DFT results

formula & symmetry & case & experiment & functional & remark & result \\
\hline
In3GaPAs3 & P1 & Ge substituting for As (next to 4 In), 1 in 12 & - & PET-MAD-S 1.6+D3(BJ) (machine-learned potential) & - & substitution energy 1.45 eV \\
BaPb$_2$C$_2$O$_6$F$_2$ & R$\bar{3}$m & free-standing 2D crystal, 3 layers thick & - & BEEF-vdW & - & conduction band minimum below the vacuum level 1.88 eV \\
Ba3SrTa2O9 & P-3m1 & - & - & MS0 & - & calculated maximum gap around the Fermi energy 3.914 eV; calculated energy gap between occupied and unoccupied states 3.914 eV \\
CoRu$_5$Ni$_2$Cu$_6$ & Amm2 & - & - & GGA-PBEsol & - & enthalpy of formation 0.17 eV per atom \\
CoNi (010) surface & Pnma & thickness t = 7.9 Å & - & r2SCAN meta-GGA & - & net magnetic moment μ 1.31 μB/atom \\
TiCoGe$_2$ & P4/nmm & - & - & HSE06 hybrid DFT & - & calculated band gap 0.00 eV \\
ZrOsAs & P-62m & (10-10) surface, 11.3 Å film & bulk ZrOsAs (C22 (Fe2P type), P-62m): band gap = 0 eV (a metal, no gap) & rev-vdW-DF2 & - & calculated band gap 0.00 eV \\
RuRhNi$_2$ (100) surface & I$\bar{4}$m2 & thickness t = 3.6 Å & - & r2SCAN+rVV10 & - & density of electronic states g(E) within roughly 0.2 eV on either side of the Fermi level 1.649 states/eV per atom \\
diamond (C) & - & (111)-oriented surface, H-passivated thin film, t = 4.1 Å & - & r2SCAN meta-GGA & - & slab thickness between the outermost non-H nuclei 2.529 angstrom; d$_{min}$ (non-H atoms only) 1.534 angstrom \\
Sc$_3$Se & Pnma & neutral selenium vacancy, 32 atoms per supercell & - & HISS & - & density of electronic states g(E) within roughly 0.4 eV on either side of the Fermi level 0.660 states/eV per atom \\
Cu2InAlO4 & Pmma & neutral Al vacancy, 32-atom cell & - & r2SCAN+D3(BJ)-ATM & - & net spin magnetisation per cell 3 μB; maximum atom-resolved spin moment 0.288 μB \\
Cd3ZnS3Se & Amm2 & neutral Cd interstitial, 32-atom cell & - & HSE06 hybrid DFT & - & calculated maximum gap around the Fermi energy 0.862 eV; calculated energy gap between occupied and unoccupied states 0.862 eV \\
ZrWCoSi2 & I-4m2 & - & - & r2SCAN meta-GGA & - & density of electronic states g(E) within roughly 0.4 eV on either side of the Fermi level 0.608 states/eV per atom; spin polarization ratio near the Fermi energy -14.98 %; maximum atom-resolved spin moment 1.565 μB \\
Ag$_4$Cu (100) surface & Cmcm & thickness t = 5.9 Å & - & HSE06 hybrid DFT & - & density of electronic states g(E) within roughly 0.2 eV on either side of the Fermi level 0.278 states/eV per atom \\
AuCu & Pmma & gallium atom occupying a gold lattice site, 1 of 16 replaced & - & r2SCAN meta-GGA & - & substitution energy -0.15 eV \\
Cd$_2$Zn$_3$S$_4$Se (100) surface & Imm2 & thickness t = 7.9 Å & - & optPBE-vdW & - & valence band maximum below the vacuum level 6.04 eV \\
MgZr$_3$ & P4/mmm & neutral zirconium vacancy (next to 4 Mg and 8 Zr), 36 atoms per supercell & - & mBEEF & - & density of electronic states g(E) within roughly 0.4 eV on either side of the Fermi level 0.975 states/eV per atom \\
Hf2Zr2C3 & P-1 & O substituting for C (next to 3 Hf and 3 Zr), 1 in 12 & - & GGA-PBEsol & - & substitution energy -3.66 eV \\
Hf3Zr2Se10 & C2/m & sheet, 1 layer & - & HSE06+D3 & - & average nearest-neighbor distance 2.668 angstrom; z$_{max}$ − z$_{min}$ of the atomic positions 3.144 angstrom; unit cell dimension a 3.762 angstrom; b-axis length 32.53 angstrom \\
Ba$_2$SrAg$_6$ & P$\bar{3}$1m & neutral interstitial hydrogen, 27 atoms per supercell & - & r2SCAN meta-GGA & - & density of electronic states g(E) within roughly 0.4 eV on either side of the Fermi level 0.367 states/eV per atom \\
NbAu$_2$ (001) surface & Cmcm & thickness t = 9.6 Å & - & SOGGA & doubtful: the cells may differ in a second way, such as a distortion that only some of them made, so their differences needn't come from the stated change & density of electronic states g(E) within roughly 0.2 eV on either side of the Fermi level 0.521 states/eV per atom \\
In$_3$AlP$_2$As$_2$ & P3m1 & neutral phosphorus-on-aluminum antisite, 32 atoms per supercell & - & HSE06 hybrid DFT & - & calculated maximum gap around the Fermi energy 0.252 eV; calculated energy gap between occupied and unoccupied states 0.252 eV \\
hexagonal perovskite Ba$_5$Ta$_4$O$_{15}$ & - & - & - & DFT-LDA & doubtful: it includes the strain energy of another functional's geometry & enthalpy of formation -3.44 eV per atom \\
Al$_8$P$_6$AsSb & Amm2 & - & - & r2SCAN meta-GGA & - & unit cell dimension a 7.908 angstrom; b-axis length 7.908 angstrom; cell length c 11.17 angstrom \\
TlHfS$_2$F (010) surface & P2$_1$/m & thickness t = 7.3 Å & - & HSE12 & - & valence band maximum below the vacuum level 6.58 eV \\
Ti$_3$Sn & Pm$\bar{3}$m & gallium atom occupying a titanium lattice site, 1 of 24 replaced & - & r2SCAN meta-GGA & - & density of electronic states g(E) within roughly 0.4 eV on either side of the Fermi level 1.271 states/eV per atom \\
Co3Pt2Cu7 & P2/m & - & - & MACE-MPA-0 (machine-learned potential) & - & bulk modulus K 161 GPa \\
rhombohedral Bi & - & - & - & r2SCAN meta-GGA & doubtful & density of electronic states g(E) within roughly 0.4 eV on either side of the Fermi level 0.135 states/eV per atom \\
Ti$_3$PdAl$_2$ (100) surface & Cmmm & thickness t = 7.6 Å & - & HSE06 hybrid DFT & - & calculated band gap 0.00 eV \\
TbTaO4 & C2/c & (010) surface, 5.5 Å film & bulk TbTaO4 (C2/c): band gap = 4.0 eV (optical transmittance) & HSE06 hybrid DFT & doubtful & calculated band gap 5.57 eV \\
CuAl$_3$As$_2$Se$_2$ & P$\bar{4}$m2 & - & - & M06-HF & - & calculated maximum gap around the Fermi energy 6.722 eV; calculated energy gap between occupied and unoccupied states 6.722 eV \\
Ga$_{19}$Pb$_2$N$_9$P$_{12}$ & P1 & dopants on nearby sites & - & r2SCAN meta-GGA & - & minimum Pb–Pb separation 3.278 angstrom \\